First-principles data

| crystal | symmetry | theory | result | experiment |
|---|---|---|---|---|
| half-Heusler MnAuSn | - | r2SCAN | Mn local moment 4.25 Bohr magnetons; Au local moment 0.04 Bohr magnetons; Sn local moment -0.08 Bohr magnetons | ordered moment = 3.8 μB (for Mn) |
| Ti5FeIr4 | P4/mmm | r2SCAN | Fe local moment 1.71 Bohr magnetons | - |
| Fe₂Pt₃Cu | P4/mmm | r2SCAN | Fe local moment 3.31 Bohr magnetons | - |
| LaAg2CuF8 | P-1 | r2SCAN+U | Ag local moment -0.32 Bohr magnetons; Cu local moment 0.77 Bohr magnetons | - |
| Sc8FeAl2 | C2/m | r2SCAN | Fe local moment 1.79 Bohr magnetons | - |
| Co₂Rh₄GaAl | P4/mmm | r2SCAN | Rh local moment 0.51 Bohr magnetons; Ga local moment -0.04 Bohr magnetons | - |
| NiCoAsO₆ | P3̄1c | r2SCAN+U | Ni local moment 1.77 Bohr magnetons; Co local moment 0.91 Bohr magnetons; O local moment 0.19 Bohr magnetons | - |
| Y₁₂Co₆Ge | Im3̄ | r2SCAN | Y local moment -0.13 Bohr magnetons; Co local moment 0.95 Bohr magnetons | - |
| PaZrSe₄ | C2/m | r2SCAN+rVV10 | Pa local moment 0.68 Bohr magnetons; Zr local moment 0.09 Bohr magnetons | - |
| NiMn2I6 | C2/m | r2SCAN+U+rVV10 | Ni local moment -1.54 Bohr magnetons; Mn local moment 4.61 Bohr magnetons | - |
| K₂NaNpO₄ | P2/m | r2SCAN | Np local moment 1.73 Bohr magnetons | - |
| AgAlCr₄Te₈ | F4̄3m | r2SCAN+rVV10 | Ag local moment -0.06 Bohr magnetons; Cr local moment 3.14 Bohr magnetons | - |
| MnRh₆SiAs₃ | P6̄m2 | r2SCAN | Mn local moment 4.42 Bohr magnetons | - |
| CuMn₅Cl₁₂ | C2/m | r2SCAN+U+rVV10 | Cu local moment -0.58 Bohr magnetons | - |
| ScTiGa | P4/nmm | r2SCAN | Ti local moment 0.70 Bohr magnetons | - |
| Mn₆Ni₁₆As₇ | Fm3̄m | r2SCAN | Mn local moment 3.93 Bohr magnetons | - |
| BiCu2RuO6 | C2/c | r2SCAN | Cu local moment -0.47 Bohr magnetons; Ru local moment 1.31 Bohr magnetons | - |
| CuMnV₄O₁₂ | C2 | r2SCAN+U | Cu local moment -0.69 Bohr magnetons; Mn local moment 4.00 Bohr magnetons | - |
| MnCoPtAl | F-43m | r2SCAN | Mn local moment 3.58 Bohr magnetons; Co local moment 1.48 Bohr magnetons; Pt local moment 0.25 Bohr magnetons; Al local moment -0.08 Bohr magnetons | - |
| RbBa₂OsO₆ | P2₁/c | r2SCAN | Os local moment 0.41 Bohr magnetons | - |
| TiFeSb | F4̄3m | r2SCAN | Ti local moment -0.84 Bohr magnetons; Fe local moment 2.04 Bohr magnetons | - |
| CrMnIrGa | F4̄3m | r2SCAN | Cr local moment -2.86 Bohr magnetons; Mn local moment 3.70 Bohr magnetons; Ir local moment 0.26 Bohr magnetons; Ga local moment 0.03 Bohr magnetons | - |
| MnFe₂Sn₃ | Cmmm | r2SCAN | Mn local moment 3.24 Bohr magnetons; Fe local moment 2.53 Bohr magnetons | - |
| Ca₃La₂Pd₂ | C2/m | r2SCAN | La local moment 0.10 Bohr magnetons | - |